| formula | symmetry | case | theory | volume [Å³ per atom] | expt. |
|---|---|---|---|---|---|
| NbSTe | Cm, No. 8 | - | r²SCAN+rVV10 | 23.8 | - |
| Cd2Pb3Se5 | R-3m, No. 166 | - | hybrid DFT (HSE06) | 26.6 | - |
| Bi4Te4SeS | P2/m, No. 10 | -2.25% [010] uniaxial strain | HSE06+D3 | 31.8 | - |
| C5H8Te3 | C2/c, No. 15 | at a pressure of 2 GPa | r²SCAN+rVV10 | 12.9 | - |
| ordered SnS0.5Se1.5 | Pmn2_1, No. 31 | - | rev-vdW-DF2 | 25.5 | - |
| AlV2 | Fmmm, No. 69 | - | AM05 | 13.7 | - |
| 1T-PdSe2 | P-3m1, No. 164 | +1.2% [0001] uniaxial strain | DFT (r2SCAN) | 20.7 | unstrained PdSe2 (Pbca): volume = 21.20 Å³/atom (diffraction) |
| BiZnMgSbN4 | Pc, No. 7 | +1% (001) biaxial strain | DFT (PBEsol) | 14.8 | - |
| MoInN2 | R-3m, No. 166 | - | DFT (r2SCAN) | 13.2 | - |
| Co3Ta | P6_3/mmc, No. 194 | - | DFT (r2SCAN) | 11.7 | Co3Ta (Pm-3m): volume = 12.36 Å³/atom (diffraction) |
| NbW5Ta6 | Immm, No. 71 | - | hybrid DFT (HSE06) | 16.9 | - |
| Al4IrRh3 | P4/mmm, No. 123 | - | vdW-DF-C09 | 13.4 | - |
| Y2GeBr2 | P-3m1, No. 164 | - | r²SCAN+D3(BJ) | 28.8 | - |
| Al4NiRu2 | R-3m, No. 166 | - | DFT (PBEsol) | 14.1 | - |
| Rh2YB2C | I4/mmm, No. 139 | at a pressure of 20 GPa | DFT (LDA) | 11.0 | - |
| Ga2MnSe4 | I-4, No. 82 | - | N12 | 24.4 | volume = 24.76 Å³/atom (diffraction) |
| KRbCd2Ir2Cl12 | C2 | - | DFT (r2SCAN) | 29.0 | - |
| GaFe2 | P-3m1, No. 164 | - | DFT (r2SCAN) | 12.4 | - |
| Zr4MgN5 | Immm, No. 71 | -1.5% (001) biaxial strain | hybrid DFT (HSE06) | 11.4 | - |
| TaO2 | P2_1/c, No. 14 | - | DFT (PBEsol) | 11.5 | TaO2 (I41/a): volume = 11.31 Å³/atom (diffraction) |
| Rh | R-3m, No. 166 | - | DFT (PBEsol) | 13.5 | Rh (Fm-3m): volume = 13.75 Å³/atom (diffraction) |
| ZnZrMg | P4/nmm, No. 129 | - | DFT (r2SCAN) | 19.5 | - |
| hexagonal WSi2 | - | -1% [0001] uniaxial strain | DFT (LDA) | 13.0 | unstrained WSi2 (I4/mmm): volume = 13.48 Å³/atom (diffraction) |
| Sn4Ag2Pd | C2/m, No. 12 | - | DFT (PBEsol) | 21.8 | - |